Computed values

Crystal	Space group	Case	Method	Remark	Result	expt.
rock-salt MgSe	Fm-3m	-	WC	doubtful: it includes the strain energy of another functional's geometry	energy relative to the NiAs-type phase -11.12 meV/atom	-
Sr4Ir4CdInSi2	I4mm	-	DFT-PBEsol	-	ΔHf -0.48 eV/atom	-
In2Si2S3O3	P1	-2% uniaxial deformation along [001]	DFT-HSE06	-	calculated band-gap energy 2.61 eV	-
wolframite-type MgMoO4	P2/c	-3.6% biaxial strain in the (001) plane	DFT-PBEsol	without LO-TO splitting	maximum zone-center phonon frequency (no LO-TO splitting) 919 1/cm	-
BaZnTe2O7	Ama2	-	DFT-HSE06	-	lattice parameter a 5.550 angstrom; unit-cell edge length b 15.52 angstrom; c lattice constant 7.311 angstrom; mass density 6.010 g/cm^3; mean NN distance 1.987 angstrom; shortest bond length from Ba to its first coordination sphere 2.814 angstrom	a = 5.55, b = 15.316, c = 7.31 Å (296 K, diffraction, on the paper's own axes)
NiGa2Se4	I-42m	-	DFT-r2SCAN	doubtful: the run may have ended in a false, metastable or unconverged electronic or spin state	highest zone-center phonon frequency of the computed cell 328.6 1/cm	-
HfZrMn2Fe2P4	C222	-	TM	-	density of states within about 0.4 eV of the Fermi energy 0.612 states/eV per atom; energy relative to the composition-weighted average of ZrMnFeP2 and HfMnFeP2 in their I-4m2 forms 1.989 meV/atom	-
ordered Ta0.5Nb0.5SiC2	P3m1	-4.5% (10-10) biaxial strain	DFT-r2SCAN	doubtful	density of states within about 0.2 eV of the Fermi energy 0.299 states/eV per atom	-
Zr2InN	R-3m	same cell size and shape as Ti2InN	MACE-MPA-0 (machine-learned potential)	without LO-TO splitting	maximum zone-center phonon frequency (no LO-TO splitting) 597 1/cm	-
Cd3HgS2Se2	R3m	+2% biaxial strain in the (10-10) plane	DFT-HSE06	-	calculated minimum direct band gap 0.983 eV; strain energy per atom 5.285 meV/atom; average in-plane stress (tensile positive) 1.548 GPa	-
Sb2OSe2	Cmc21	-	DFT-PBEsol	-	volume 22.8 Å^3/atom	-
LaCu2BiO2S2	P4mm	same cell size and shape as LaCu2BiO2Se2	DFT-HSE06	-	calculated band-gap energy 1.07 eV	-